In2ScS4 [#65]
functional: r2SCAN+rVV10
bulk modulus K: 64 GPa

Ti3NbO7N [Cm]
functional: r²SCAN
bulk modulus K: 197 GPa

VSi2 [#70]
functional: PBEsol
bulk modulus K: 186 GPa
experiment: VSi2 (P6222): bulk modulus 167.2 GPa (single crystal, Hill average of measured single-crystal elastic constants)

BiP [#160]
functional: r2SCAN+rVV10
bulk modulus K: 51 GPa

SnMnGeO6 [#33]
functional: r2SCAN+U
bulk modulus K: 228 GPa

Fe8K2CsTe8 [#71]
functional: r²SCAN
bulk modulus K: 22 GPa

TiPtPdFeO6 [#66]
functional: r2SCAN+U
bulk modulus K: 202 GPa

Ni3Sb [#59]
functional: PBEsol
bulk modulus K: 195 GPa

CuPN2 [I-42d]
functional: r²SCAN
bulk modulus K: 222 GPa

WU3Li12N12 [#229]
functional: r²SCAN
bulk modulus K: 155 GPa

V2MgK2O7 [#136]
functional: r2SCAN+U
bulk modulus K: 40 GPa

K2Hg2CdS4 [Pbcn]
functional: r2SCAN+rVV10
bulk modulus K: 30 GPa

MnFeGe2 [P21]
functional: r²SCAN
bulk modulus K: 95 GPa

GeWO5 [I-4]
functional: r²SCAN
bulk modulus K: 184 GPa

Li2Si2O5 [#37]
functional: r²SCAN
bulk modulus K: 83 GPa

W2Hf2SrK3O12 [#115]
functional: r2SCAN+rVV10
bulk modulus K: 196 GPa